Simulation summary

Calculations on BiGaCl6 (R-3) with SevenNet-0 (machine-learned potential) yield a C44 of 17.89 GPa, a Poisson's ratio νH in the Hill approximation of 0.179, a longitudinal sound speed in the polycrystalline material of 2.993 km/s, a speed of sound (shear waves, polycrystal) of 1.871 km/s and a θD from the mean sound velocity of 203.8 K.
Measurements on CuInSe2 (I-42d) find a bulk modulus of 72 GPa (X-ray diffraction in a diamond anvil cell). Calculations on CuInSe2 (Ima2) (ordered Ima2 structure) with PET-OMat-S (machine-learned potential) yield a bulk modulus K of 52 GPa.
Calculations on MnNiCd6 (I4/mmm) (at 12 GPa) with r²SCAN yield a magnetic moment of 0.00 μB/atom.
With r²SCAN, we obtain for Fe4CoPd3 (P4/mmm) an atomic volume of 13.2 Å³/atom.
Calculations on In8Bi2AsP3 (Pm) with SCAN+rVV10 yield a DOS near EF (about ±0.4 eV) of 0.341 states/eV per atom.
With PET-MAD-S 1.6 (machine-learned potential), we obtain for AuCd2InSe4 (Cm) an atomic volume of 28.2 Å³/atom.
Calculations on Ta10Nb3 (P-1) with PET-MAD-S 1.6 (machine-learned potential) yield a lowest zone-centre optic mode frequency (negative when imaginary) of 66.63 cm-1.
With HSE06, we obtain for Ni3Pt4Cu (P4/mmm) (under 2.5 GPa pressure) a magnetic moment of 0.58 μB/atom.
With r²SCAN, we obtain for RhSbS (Pmn2_1) ([100] axis strained uniaxially by -0.75%) an atomic volume of 19.2 Å³/atom.
With r²SCAN, we obtain for HgF (I4/mmm) (under 1 GPa pressure) a calculated direct band gap of 2.919 eV.
With r²SCAN, we obtain for SrRuFeO6 (P-31m) (remark: not the ground state) a calculated E_gap of 0.00 eV.
With WC, we obtain for Mg3SSe2 (Immm) an atomic volume of 19.8 Å³/atom.
Calculations on SrLaPt2P2 (P-3m1) with PBEsol yield a C33 of 134.8 GPa, a C44 of 43.66 GPa, a Poisson's ratio νH in the Hill approximation of 0.307, a longitudinal sound speed in the polycrystalline material of 4.378 km/s, a speed of sound (shear waves, polycrystal) of 2.309 km/s and a θD from the mean sound velocity of 278.2 K.
Calculations on Cu4Si (I4/m) (-0.5% uniaxial strain along [110]) with PBEsol yield a DOS near EF (about ±0.2 eV) of 0.259 states/eV per atom, an E(ε) − E(0) of 0.154 meV atom⁻¹ and an axial stress under uniaxial loading (tensile positive) of -0.723 GPa.
Calculations on PdRu5Ge3 (Amm2) with MACE-MPA-0 (machine-learned potential) yield a bulk modulus K of 212 GPa.
Calculations on AuRhGeS4 (Imma) with WC yield a formation energy from the elements of -0.41 eV atom⁻¹.
With r²SCAN, we obtain for palmierite-type Ba3Nb2O8 (R-3m) (biaxially strained by +0.5% in the (0001) plane) a CBM effective mass of 0.45 m₀.
With WC, we obtain for tetragonal copper nitroprusside (FeCuC5N6O) a largest atomic spin magnetic moment of 0.619 μB.
Calculations on ZrNbPt2Pd4 (P4/mmm) with SevenNet-0 (machine-learned potential) yield a formation energy from the elements of -0.71 eV atom⁻¹.
Calculations on MgZn2HgSe4 (I-4) with PET-MAD-S 1.6+D3(BJ) (machine-learned potential) yield a C44 of 30.38 GPa, a Poisson's ratio νH in the Hill approximation of 0.329, a longitudinal sound speed in the polycrystalline material of 3.860 km/s, a speed of sound (shear waves, polycrystal) of 1.948 km/s and a θD from the mean sound velocity of 223.0 K.
With LDA, we obtain for AlNbO4 (Cmcm) (remark: doubtful: it includes the strain energy of another functional's geometry) a formation energy from the elements of -3.08 eV atom⁻¹.
With r²SCAN, we obtain for Ag2CdSiSe2Te2 (Cm) an atomic volume of 28.5 Å³/atom.
With HSE06, we obtain for Mg2TiSiN4 (Pmn21) (+1.5% biaxial strain in the (001) plane) a calculated direct band gap of 4.306 eV, an E(ε) − E(0) of 4.543 meV atom⁻¹ and a direction-averaged in-plane stress σip (positive for tension) of 4.279 GPa.
With rVV10, we obtain for C4H5N3O2 (P1) (at 2 GPa) (remark: doubtful: it relaxed to a cell whose proportions differ from the given one's by over 8%) a CBM effective mass of 2.86 m₀.